{"formula": "SrCd₂As₂", "sg": "P3̄m1", "case": "biaxial ε∥ = -2.4%, (0001) plane", "xc": "DFT (PBEsol)", "unit-cell parameter a [Å]": 4.335, "cell parameter along the c axis [Å]": 7.464, "mass density [g/cm3]": 6.320, "mean NN distance [Å]": 2.756, "shortest As nearest-neighbour distance [Å]": 2.666, "longest As bond length in the first coordination shell [Å]": 3.115, "experiment": "unstrained SrCd2As2 (P-3m1): a = 4.46, c = 7.42 Å"}
{"formula": "YSc₂InN₄", "sg": "P2/m", "case": "under +4.5% shear between [100] and [010]", "xc": "r²SCAN+D3(BJ)", "strain energy per atom [meV/atom]": 10.84, "shear stress σs [GPa]": 6.227}
{"formula": "Cd₃ZnS₃Se", "sg": "R3m", "case": "biaxial ε∥ = +0.8%, (101̄0) plane", "xc": "PET-OMat-S+D3(BJ) (machine-learned potential)", "minimum optical phonon frequency ω_min at the Γ point (imaginary modes negative) [cm-1]": 47.17}
{"formula": "NiPdAs", "sg": "P-62m", "xc": "RPBE", "N(E) within ~0.2 eV of EF [states/eV per atom]": 0.645}
{"formula": "Cu₂SeTe", "sg": "P6̄m2", "case": "[0001] axis strained uniaxially by -0.8%", "xc": "DFT (PBEsol)", "average volume per atom [A^3/atom]": 18.0}
{"formula": "orthorhombic nickel germanide", "xc": "DFT (PBEsol)", "average volume per atom [A^3/atom]": 13.1, "experiment": "volume 13.40 Å³/atom (diffraction)"}
{"formula": "In₃Al₃N₅P", "sg": "P3m1", "xc": "r2SCAN meta-GGA", "mass density [g/cm3]": 5.049, "mean NN distance [Å]": 2.003, "unit-cell parameter a [Å]": 3.439, "cell parameter along the c axis [Å]": 16.90, "average distance from the In site to its first coordination shell [Å]": 2.141}
{"formula": "MnFePt₆", "sg": "P4/mmm", "case": "biaxial ε∥ = +1.6%, (100) plane", "xc": "DFT (PBEsol)", "net spin moment [μB per atom]": 1.10}
{"formula": "MgGeN₂ (magnesium germanium nitride)", "sg": "R3m", "case": "biaxial ε∥ = -1.6%, (0001) plane", "xc": "DFT (PBEsol)", "minimum optical phonon frequency ω_min at the Γ point (imaginary modes negative) [cm-1]": 143.7}
{"formula": "TiMo₂SiC₄", "sg": "P3m1", "case": "ordering with P3m1 symmetry, 20% of pairs unlike", "xc": "MS2", "N(E) within ~0.4 eV of EF [states/eV per atom]": 0.265}
{"formula": "In2Te3", "case": "sheet", "xc": "MACE-MPA-0 (machine-learned potential)", "remark": "without LO-TO splitting", "highest phonon wavenumber at q = 0 (without LO–TO splitting) [cm-1]": 128}
{"formula": "Ti₂NbVO₈", "sg": "Pmmm", "xc": "DFT (PBE)", "unit-cell parameter a [Å]": 2.977, "unit cell dimension b [Å]": 6.606, "cell parameter along the c axis [Å]": 6.648, "mass density [g/cm3]": 4.668, "mean NN distance [Å]": 1.979, "shortest Nb nearest-neighbour distance [Å]": 1.999}
{"formula": "InGaSSe", "sg": "P6̄m2", "xc": "HSE06 hybrid DFT", "computed energy gap [eV]": 1.43}
{"formula": "Hf₅SiN₈", "sg": "R3̄m", "xc": "r2SCAN meta-GGA", "remark": "doubtful", "reciprocal of the direction-averaged inverse hole effective mass [m0]": 0.629}
{"formula": "ZrSnGe₂O₈", "sg": "P2/m", "xc": "DFT (PBEsol)", "reciprocal of the direction-averaged inverse hole effective mass [m0]": 1.490}
{"formula": "SnSi₃Ge₄", "sg": "Cm", "case": "ordering with Cm symmetry, 42% of pairs unlike", "xc": "DFT (PBE)", "remark": "doubtful: the gap is so narrow that the bands may be crossed or inverted", "computed energy gap [eV]": 0.06}
{"formula": "MgGe₂ZrO₅", "sg": "P3m1", "case": "biaxial ε∥ = +1.5%, (0001) plane", "xc": "rVV10", "electron effective mass [m0]": 0.84}
{"formula": "ScGaN₂", "sg": "R3̄m", "xc": "r2SCAN meta-GGA", "average volume per atom [A^3/atom]": 10.4}
{"formula": "In2GaAlSe6", "sg": "P-6m2", "xc": "DFT (PBE)", "average volume per atom [A^3/atom]": 25.5}
{"formula": "SnSi₂S₆", "sg": "C2", "xc": "MACE-MPA-0+D3(BJ) (machine-learned potential)", "GH [GPa]": 17.36, "modulus of elasticity (Hill average) [GPa]": 44.30, "Poisson's ratio (Voigt–Reuss–Hill average)": 0.276, "longitudinal sound speed in the polycrystalline material [km s⁻¹]": 4.345, "polycrystalline transverse sound velocity [km s⁻¹]": 2.417, "Debye temperature ΘD from the average sound velocity [K]": 282.6}
{"formula": "Mn2FeNi", "sg": "P4/mmm", "xc": "DFT (PBE)", "net spin moment [μB per atom]": 1.90}
{"formula": "K3TaNb2O9", "sg": "Cm", "case": "+1% biaxial strain in the (100) plane", "xc": "DFT (PBEsol)", "electron effective mass [m0]": 0.60}
{"formula": "SiGe", "sg": "Amm2", "xc": "r2SCAN meta-GGA", "minimum optical phonon frequency ω_min at the Γ point (imaginary modes negative) [cm-1]": 79.89}
{"formula": "Ta₃CN₂", "sg": "C2/m", "case": "[100] axis strained uniaxially by -0.5%", "xc": "r2SCAN meta-GGA", "average volume per atom [A^3/atom]": 10.9}
{"formula": "SrCaV₂O₆", "sg": "P4/mmm", "xc": "DFT (PBE)", "average volume per atom [A^3/atom]": 11.3}
{"formula": "BAl₃Sb₄", "sg": "Amm2", "xc": "DFT (PBEsol)", "remark": "without LO-TO splitting", "highest phonon wavenumber at q = 0 (without LO–TO splitting) [cm-1]": 488}
{"formula": "Au4CoAgSn6", "sg": "P3m1", "xc": "DFT (PBE)", "remark": "doubtful: it includes the strain energy of another functional's geometry", "E_form [eV atom⁻¹]": -0.04}
{"formula": "Fe2Co2Pd", "sg": "I4mm", "xc": "DFT-LDA", "E_form [eV atom⁻¹]": 0.06}
{"formula": "TiCr₃O₆", "sg": "R3", "xc": "PBE+rVV10L", "density of states at the Fermi energy [states/eV per atom]": 0.375, "spin polarization near the Fermi level [%]": -100, "largest local spin magnetic moment μ_spin [Bohr magnetons]": 2.637}
{"formula": "VTi₃Si₂Ge₂", "sg": "Pm", "case": "biaxial ε∥ = +1.2%, (010) plane", "xc": "DFT (PBEsol)", "average volume per atom [A^3/atom]": 14.9}
{"formula": "β-silicon nitride", "sg": "P6₃/m", "case": "P = 5 GPa", "xc": "DFT-LDA", "computed minimum direct energy gap [eV]": 4.428, "experiment": "Si3N4 (c (cubic), Fd-3m) at ambient pressure: band gap 4.8 eV"}
{"formula": "LaYV₂O₆", "sg": "P4/mmm", "xc": "DFT (PBE)", "remark": "not the ground state", "average volume per atom [A^3/atom]": 11.5}